With DFT-HSE06, we obtain for a two-dimensional (2D) nanosheet of GeBiSbSe₄ (-1.2% equibiaxial in-plane strain) a calculated smallest valence-to-conduction band gap at the same k-point of 0.782 eV.
Calculations on hexagonal NaBiO₂ in P6₃/mmc, No. 194 with HSEsol yield a calculated energy gap of 1.15 eV.
Calculations on tetragonal SrCaAl₂O₆ in P4/mmm, No. 123 with DFT-r2SCAN yield a DOS near E_F (about ±0.2 eV) of 0.608 states/eV per atom.
Calculations on rock-salt SnP in Fm3̄m, No. 225 (+3% [001] uniaxial strain) with DFT-PBEsol (remark: without LO-TO splitting) yield a highest Γ-point phonon frequency of 159 cm-1.
With Tersoff (force field), we obtain for 4H-Ge a single-crystal elastic constant C44 of 53.63 GPa, a ν_H of 0.195, an empirically estimated Vickers hardness of 8.769 GPa, a polycrystalline longitudinal sound velocity of 5.362 km s⁻¹, a v_t (polycrystal) of 3.301 km s⁻¹ and an elastic-constant Debye temperature T_D of 383.4 K. Experiment gives Ge (Fd-3m) a Poisson's ratio of 0.28, a Knoop hardness of 7.65 GPa and a longitudinal speed of sound of 5400 m/s. Experiment gives Ge (cubic, Fd-3m) a transverse speed of sound of 3.2 km/s. Experiment gives Ge (diamond type, Fd-3m) a Debye temperature of 360 K.
With DFT-PBE, we obtain for fcc Ga a mass density of 6.115 g/cm³, an average nearest-neighbour interatomic distance of 2.992 angstrom, a lattice parameter a of 4.231 angstrom and a min. NN distance for Ga of 2.992 angstrom. Measurements on Ga (complex, Cmce) find a density of 5.91 g/cm³ (298 K).
With DFT-PBEsol, we obtain for SnZnSSe in R3m (remark: doubtful) a static ε_r of 16.4.
Calculations on monoclinic Ga₃AlN₂As₂ in Cm, No. 8 with DFT-PBE yield a calculated energy gap of 0.00 eV.
With RPBE, we obtain for tetragonal RuIrCuAl in P4mm, No. 99 a volume per atom of 13.7 Å^3/atom.
Calculations on trigonal HfTe₂ in P3̄m1, No. 164 (under 8 GPa pressure) with PBE+D3(BJ) yield a lattice parameter a of 3.681 angstrom, a c lattice constant of 6.249 angstrom, a mass density of 9.823 g/cm³, an average nearest-neighbour interatomic distance of 2.805 angstrom, a smallest first-neighbour distance of hafnium of 2.805 angstrom and a longest Hf–X distance (X = first-shell neighbor) of 2.805 angstrom. Experimentally, HfTe2 (octahedral, P-3m1) at ambient pressure has a = 3.949, c = 6.651 Å (metal-rich sample).
Calculations on AlSb (biaxially strained by -1.5% in the (001) plane) with PBE+D3 yield a volume per atom of 29.3 Å^3/atom. In experiments on unstrained AlSb (F-43m), the volume is 28.86 Å³/atom (diffraction).
Calculations on monoclinic Ge₂BiIn₃Te₈ in Pm, No. 6 with PET-OMAD-S (machine-learned potential) (remark: doubtful: it relaxed to a cell whose proportions differ from the given one's by over 8%; without LO-TO splitting) yield a highest Γ-point phonon frequency of 177 cm-1.
With DFT-PBEsol, we obtain for orthorhombic MnPtNi₆ in Pmm2, No. 25 a net magnetic moment μ of 0.92 μ_B/atom.
With SevenNet-l3i5 (machine-learned potential), we obtain for monoclinic Pd₃NiGeSi₃ in Pm, No. 6 a compression modulus of 154 GPa.
Calculations on tetragonal ZrSn₂TiO₈ in I4̄, No. 82 with DFT-PBE yield a direction-averaged hole mass m_h (harmonic mean) of 2.921 m_0.
With SevenNet-0 (machine-learned potential), we obtain for PbSi4Ge5 in Imm2 a min. optical phonon freq. at Γ (imag. as negative) of 28.58 cm-1.